HfTi4CN4 (space group Imm2) by PET-MAD-S 1.6 (machine-learned potential) (remark: without LO-TO splitting) -> highest Γ-point phonon frequency 598 cm^-1
cubic GeMgSr (space group F$\bar{4}$3m, No. 216) by SevenNet-l3i5 (machine-learned potential) -> bulk modulus B$_0$ 39 GPa
B1 AlN by GW (G₀W₀@PBE) -> calculated E$_g$ 6.09 eV; vs lab value: AlN (hexagonal): band gap = 6.2 eV (300 K, direct)
defect chalcopyrite CdIn$_2$Te$_4$ by MACE-MPA-0 (machine-learned potential) -> G$_H$ 12.70 GPa, VRH Young's modulus 32.56 GPa, C11 33.80 GPa, C12 18.57 GPa, C13 20.89 GPa, C33 36.88 GPa
rhombohedral As$_4$Ga$_5$P (space group R3m, No. 160) by DFT (PBEsol) -> lowest optical phonon frequency at Γ (imaginary shown as negative) 44.23 cm^-1
tetragonal B$_2$Te$_5$ (space group I4/m, No. 87) by PET-OMat-S (machine-learned potential) -> G$_H$ 16.89 GPa, VRH Young's modulus 41.87 GPa, C11 55.28 GPa, C12 -0.15 GPa, C13 12.29 GPa, C33 96.57 GPa
trigonal Al$_2$Ge$_2$KO$_8$Rb (space group P3, No. 143), ε$_{biax}$ = +1% in the (0001) plane by SevenNet-0 (machine-learned potential) -> atomic volume 16.6 Å³/atom
fluorite-type H$_2$Lu (space group Fm$\bar{3}$m, No. 225), ε$_{biax}$ = -1% in the (111) plane by CHGNet 0.3.0 (machine-learned potential) (remark: without LO-TO splitting) -> highest Γ-point phonon frequency 751 cm^-1; vs lab value: unstrained H2Lu (Fm-3m): highest zone-centre phonon = 1200 cm⁻¹ (powder, Raman spectroscopy)
rhombohedral IrMo (space group R$\bar{3}$m, No. 166) by DFT (PBEsol) -> DOS within ~0.2 eV of E$_F$ 0.832 states/eV per atom, average band velocity magnitude at E$_F$ 6.180 10⁵ m/s
tetragonal Al$_2$N$_5$Sc$_3$ (space group I4/mmm, No. 139), sheared by +2.25% between the [110] and [001] axes by DFT (PBEsol) -> strain energy 3.061 meV per atom, shear stress τ 4.268 GPa
body-centered cubic Mg by revPBE (remark: doubtful: it includes the strain energy of another functional's geometry) -> relative energy vs. the P63/mmc polymorph 16.90 meV per atom
CuInSnO4 (space group Pmc21), at 10 GPa by r2SCAN meta-GGA -> DOS within ~0.4 eV of E$_F$ 0.166 states/eV per atom
Ba3PbTi2O9 (space group P4mm), at 15 GPa by DFT (PBEsol) -> atomic volume 12.5 Å³/atom
monoclinic NbO$_8$Ti$_3$ (space group P2/m, No. 10), ε$_{biax}$ = -1% in the (010) plane by MACE-MPA-0 (machine-learned potential) -> strain energy 2.016 meV per atom, mean biaxial stress (tension positive) -2.932 GPa
monoclinic LaS$_8$ScTa$_2$ (space group Cm, No. 8) by MACE-MPA-0 (machine-learned potential) -> atomic volume 24.3 Å³/atom
tetragonal CuP$_2$Si (space group I$\bar{4}$2d, No. 122), ε$_{biax}$ = -1.2% in the (001) plane by DFT (PBE) -> unit cell dimension a 5.254 Å, c 10.48 Å, density 3.527 g/cc, average nearest-neighbor distance 2.272 Å, min. Si–1NN distance 2.275 Å, maximum first-shell Si–neighbour separation r$_{max}$ 2.275 Å